Simulation summary

[PBE0] antiperovskite Ca3NBi: calculated band gap = 1.65 eV
[GGA-PBEsol] YCuAs2 (P4/nmm): lattice constant a = 3.867 Å, lattice constant c = 9.697 Å, density = 6.925 g/cm³, mean distance to the nearest neighbour = 2.650 Å [experiment: a = 3.888, c = 9.881 Å (293 K, diffraction)]
[GGA-PBEsol] Ga6La (Pm-3m, cubic): energy of formation = 0.28 eV per atom
[GGA-PBEsol] CuRu (P-6m2, hexagonal) (remark: doubtful): resistivity from phonons at 300 K (in the basal plane) = 13.73 μΩ cm, electrons' mean free path at 300 K = 3.729 nm
[PET-OMat-S (machine-learned potential)] rocksalt yttrium monoselenide (Fm-3m, cubic) (remark: without LO-TO splitting): top optical phonon = 200 cm⁻¹
[DFT-LDA] AuAgLi2 (Fm-3m), on the lattice of AuAgZn2: density of states within about 0.2 eV of the Fermi level = 0.269 states/eV per atom, mean Fermi velocity = 9.780 10⁵ m/s, elastic constant C11 = 55.76 GPa, elastic constant C12 = 55.84 GPa, elastic constant C44 = 40.47 GPa
[GGA-PBEsol] CuPtRuNb (P4mm, tetragonal): bulk modulus = 245 GPa
[GGA-PBEsol] rocksalt calcium telluride, P = 0.5 GPa: calculated band gap = 1.27 eV [experiment: CaTe (Fm-3m) at ambient pressure: optical gap 4.1 eV]
[GGA-PBEsol] Al3Pt2 (P-3m1, trigonal), P = 5 GPa: resistivity at 300 K = 5.7 μΩ cm
[GGA-PBEsol] ZnCa2P2 (I4/mmm, tetragonal) (remark: without LO-TO splitting): top optical phonon = 421 cm⁻¹
[GGA-PBEsol] ordered Sc0.5Al0.5N (R3m, rhombohedral), [1-100] axis strained uniaxially by -0.5%: lattice constant a = 3.238 Å, lattice constant c = 16.20 Å, density = 3.373 g/cm³, mean distance to the nearest neighbour = 1.946 Å, shortest distance from Al to its first shell of neighbours = 1.896 Å, longest distance from Al to its first shell of neighbours = 1.967 Å
[GGA-PBEsol] GaYN2 (I-42d, tetragonal): hole mass (harmonic mean over directions) = 1.014 m_e